Computed values

[DFT-PBE] orthorhombic YIn3N4 (Cmmm), under biaxial strain of +0.75% in the (100) plane: average volume per atom = 13.6 Å³ per atom
[PBE+D3(BJ)] HfNb3S8 (P2/m): average volume per atom = 19.0 Å³ per atom
[rev-vdW-DF2] monoclinic MnPS3 (C2/m): average volume per atom = 19.9 Å³ per atom
[GFN1-xTB (tight binding)] rhombohedral ordered CoGe0.25Si0.75 (R3), +2% strain applied along the [1-100] axis: average volume per atom = 11.7 Å³ per atom
[PET-OMAD-S (machine-learned potential)] trigonal Zn3S2Se (P3m1): average volume per atom = 20.2 Å³ per atom
[EAM (force field)] rhombohedral TiWNi3Al3 (R3m): average volume per atom = 14.6 Å³ per atom
[MACE-MPA-0 (machine-learned potential)] trigonal Pb4SSeTe2 (P3m1): average volume per atom = 40.2 Å³ per atom
[PW91] hexagonal CsLaTi2S6 (P-6m2), pressurized to 1.5 GPa: average volume per atom = 22.0 Å³ per atom
[DFT-PBE] rhombohedral InGa2AlO6 (R3), -1.5% strain applied along the [1-100] axis: average volume per atom = 10.4 Å³ per atom
[DFT-PBEsol] kesterite Cu2ZnSnS4, -0.75% strain applied along the [001] axis: average volume per atom = 19.4 Å³ per atom; vs measured: unstrained Cu2ZnSnS4 (I-4): volume = 20.02 Å³/atom (293 K, diffraction)
[DFT-PBEsol] orthorhombic TaNbMo2Al12 (Pmmm): average volume per atom = 15.2 Å³ per atom
[DFT-PBEsol] orthorhombic Ag5In3Sb4 (Pmm2): average volume per atom = 22.7 Å³ per atom
[PET-OMAD-S (machine-learned potential)] PtNi3Al4 (R3), -1% uniaxial strain along [0001]: average volume per atom = 12.6 Å³ per atom
[SevenNet-l3i5 (machine-learned potential)] rhombohedral MnBO3 (R-3c): average volume per atom = 9.5 Å³ per atom
[DFT-PBE] LiZn2Tl (I4/mmm): average volume per atom = 18.6 Å³ per atom
[PET-OMat-S+D3(BJ) (machine-learned potential)] Mg6SSe3Te2 (P3m1): average volume per atom = 27.4 Å³ per atom
[DFT-PBE] rhombohedral Li2NbTaO6 (R3): average volume per atom = 11.5 Å³ per atom
[DFT-PBEsol] tetragonal TiSiO4 (P-4m2), pressurized to 5 GPa: average volume per atom = 9.0 Å³ per atom
[PET-MAD-S 1.6 (machine-learned potential)] ScAuGe (P63mc): average volume per atom = 18.7 Å³ per atom; vs measured: volume = 18.34 Å³/atom (diffraction)
[DFT-r2SCAN] β-Co: average volume per atom = 10.8 Å³ per atom; vs measured: volume = 11.13 Å³/atom (diffraction)
[DFT-PBE] rhombohedral InAl3PAs3 (R3m): average volume per atom = 24.2 Å³ per atom
[PET-OMAD-S (machine-learned potential)] monoclinic ordered NaCl0.6I0.4 (C2/m), under biaxial strain of +1% in the (001) plane: average volume per atom = 26.8 Å³ per atom
[DFT-PBE] La2Ti2O7 pyrochlore: average volume per atom = 13.1 Å³ per atom; vs measured: La2Ti2O7 (P21): volume = 12.65 Å³/atom (diffraction)
[DFT-PBEsol] PbHgAsBr (R3m): average volume per atom = 35.3 Å³ per atom
[DFT-PBE] TaWMoN3 (P3m1), +1% biaxial strain in the (0001) plane: average volume per atom = 10.7 Å³ per atom
[MACE-MPA-0 (machine-learned potential)] NaTl-type LiZn (Fd-3m): average volume per atom = 14.7 Å³ per atom; vs measured: volume = 15.14 Å³/atom (diffraction)
[DFT (LDA)] orthorhombic Ni3Ag3Al2 (Pmm2), under biaxial strain of +2% in the (001) plane: average volume per atom = 13.4 Å³ per atom
[PET-OMat-S (machine-learned potential)] hexagonal CuSe: average volume per atom = 20.4 Å³ per atom; vs measured: volume = 19.31 Å³/atom (diffraction)
[MS2] CaF2-type PtAl2: average volume per atom = 17.1 Å³ per atom; vs measured: volume = 17.20 Å³/atom (diffraction)
[PET-MAD-S 1.6 (machine-learned potential)] monoclinic ordered W0.5Mo0.5Si2 (C2/m), under biaxial strain of -4.5% in the (001) plane: average volume per atom = 12.4 Å³ per atom
[DFT-PBE] tetragonal Fe4Co3Ni (P4/mmm): average volume per atom = 11.5 Å³ per atom
[DFT-PBEsol] rhombohedral Co3IrSi4 (R3): average volume per atom = 11.3 Å³ per atom